DFT results

Q: What does TASK give for triclinic Ag2 Hg1 Pb1 S2 Se1 Te1 (P1)?
A: The DOS within ~0.2 eV of EF is 0.120 states/eV per atom.

Task: estimate the rev-vdW-DF2 result for fluorite-type SrCl2 (Fm-3m).
Answer: cell volume per atom 28.6 Å3/atom
Measurements on SrCl2 (Fm-3m) find a volume of 28.23 Å³/atom (diffraction).

Task: estimate the r2SCAN+SOC result for cubic Ag1 Cd1 Zr6 (Pm-3).
Answer: cell volume per atom 21.7 Å3/atom

Task: estimate the mBEEF result for 15R-ZnS (R3m) (+1.5% biaxial strain in the (0001) plane) (remark: doubtful: a label or description may not fit the structure that was computed).
Answer: calculated Eg^dir 2.971 eV
In experiments on unstrained ZnS (sphalerite, F-43m), the band gap is 3.6 eV (at Γ).

Q: What does r2SCAN+SOC give for orthorhombic Ir1 Ti5 (Cmmm)?
A: The DOS within ~0.2 eV of EF is 1.461 states/eV per atom.

Q: What does PBEsol give for tetragonal Mo1 Sb1 Zn1 (I4mm)?
A: The ΔEf is 0.12 eV per atom.

Task: estimate the HSEsol result for monoclinic ordered Ba0.5Sr0.5Cd2N2 (C2/m).
Answer: hole effective mass (harmonic mean over directions) 0.224 m_e and energy of mixing ΔE_mix (reference states: SrCd2N2 and BaCd2N2, both in space group P-3m1) 10.72 meV per atom

Q: What does r2SCAN give for tetragonal As2 Pd2 Sr1 (I4/mmm)?
A: The minimum optical phonon frequency ω_min at the Γ point (imaginary modes negative) is 32.04 cm^-1.

Q: What does r2SCAN give for SiGeC2 (P-4m2)?
A: The transverse sound velocity vt of the polycrystalline aggregate is 6.219 km s⁻¹ and the Debye temperature (elastic) is 913.0 K.

Q: What does WC give for tetragonal Ba1 Pd1 Si2 Sn1 (I4mm) (applied [001]–[110] shear of +1.5%)?
A: The DOS within ~0.2 eV of EF is 0.367 states/eV per atom.

Task: estimate the r2SCAN result for hexagonal B1 Pd2 (P63/mmc).
Answer: minimum optical phonon frequency ω_min at the Γ point (imaginary modes negative) 40.77 cm^-1

Q: What does r2SCAN give for hexagonal Ir6 Ta1 W1 (P-6m2)?
A: The ΔEf is -0.56 eV per atom.

Q: What does HISS give for trigonal O3 Rb2 Te1 (P321) ((0001) plane strained biaxially by +1.5%, remaining dimensions unchanged)?
A: The calculated band gap is 5.32 eV.

Q: What does vdW-DF3-opt2 give for tetragonal Ag1 Be1 Cu1 Ge1 Se4 (I-4)?
A: The ΔEf is -0.28 eV per atom.

Q: What does rSCAN give for tetragonal Li3 Zn1 (I4/mmm) (with the lattice vectors of Pd3Zn)?
A: The DOS within ~0.2 eV of EF is 0.343 states/eV per atom and the average electron speed at the Fermi level is 9.124 10⁵ m/s.

Q: What does r2SCAN give for monoclinic Br2 Hg1 I2 Ti2 (C2/m)?
A: The crystal density is 5.427 g cm⁻³, the nearest-neighbor distance averaged over all atoms is 2.826 Å, the a-axis lattice constant is 19.12 Å, the cell parameter along the b axis is 3.599 Å, the c-axis lattice parameter is 6.352 Å and the lattice angle β of the conventional cell is 96.34 °.

Q: What does r2SCAN give for Pd4InGaAl4 (C2/m) (at 3 GPa)?
A: The minimum optical phonon frequency ω_min at the Γ point (imaginary modes negative) is 60.22 cm^-1.

Task: estimate the MACE-MPA-0 (machine-learned potential) result for ZrRu2Sn (Fm-3m) (-0.5% biaxial strain in the (001) plane).
Answer: cell volume per atom 16.7 Å3/atom

Q: What does HSE06 give for monoclinic ordered Ba0.5Sr1.5MgSb1.5As0.5 (Cm)?
A: The vL (polycrystal) is 3.822 km s⁻¹, the transverse sound velocity vt of the polycrystalline aggregate is 2.203 km s⁻¹ and the Debye temperature (elastic) is 224.6 K.

Q: What does r2SCAN+SOC give for Si3GeSn2 (I-4m2) (+3% biaxial strain in the (001) plane) (remark: doubtful: the gap is so narrow that the bands may be crossed or inverted)?
A: The calculated Eg^dir is 0.034 eV.

Q: What does r2SCAN+rVV10 give for orthorhombic ordered YHf0.5Zr0.5Sb (Immm)?
A: The calculated band gap is 0.00 eV.

Task: estimate the HISS result for trigonal Pb2 S1 Se2 Sn1 (P-3m1) ((10-10) biaxial strain, ε = +2%).
Answer: calculated Eg^dir 0.570 eV, total energy per atom referenced to zero strain 6.434 meV per atom and average in-plane normal stress (+ tensile, − compressive) 1.839 GPa

Task: estimate the HSE06 result for tetragonal Al2 Ga1 W1 (I4/mmm).
Answer: calculated band gap 0.00 eV

Task: estimate the optB86b-vdW result for V2Pd (P4/nmm) (at 2 GPa).
Answer: cell volume per atom 13.6 Å3/atom

Task: estimate the HSE06 result for Na2Li2SrP2 (R-3m).
Answer: calculated band gap 1.80 eV

Q: What does r2SCAN give for rhombohedral Ag1 Ca1 Pd1 Zn1 (R3m)?
A: The ΔEf is -0.42 eV per atom.

Q: What does PBEsol+D3(BJ) give for CsRb2MgBr5 (Immm)?
A: The electron effective mass is 0.35 m_e.

Q: What does MACE-MPA-0 (machine-learned potential) give for tetragonal Ba1 Pt2 Zn4 (I4/mmm)?
A: The B0 is 90 GPa.

Task: estimate the GAM result for tetragonal Ga2 N1 P1 (P4/mmm).
Answer: DOS within ~0.4 eV of EF 0.433 states/eV per atom and highest zone-center phonon frequency of the computed cell 372.5 cm^-1

Task: estimate the r2SCAN+rVV10 result for tetragonal B1 Cu1 In1 Rh2 (P4/mmm).
Answer: cell volume per atom 13.4 Å3/atom

Task: estimate the PBEsol result for tetragonal Mg2 Nb2 Ti1 (I4/mmm) (with the lattice vectors of Mg2Hf2Ti).
Answer: minimum optical phonon frequency ω_min at the Γ point (imaginary modes negative) 37.16 cm^-1

Task: estimate the HSE12s result for tetragonal H4 Li2 Pd1 (I4/mmm).
Answer: calculated Eg^dir 3.508 eV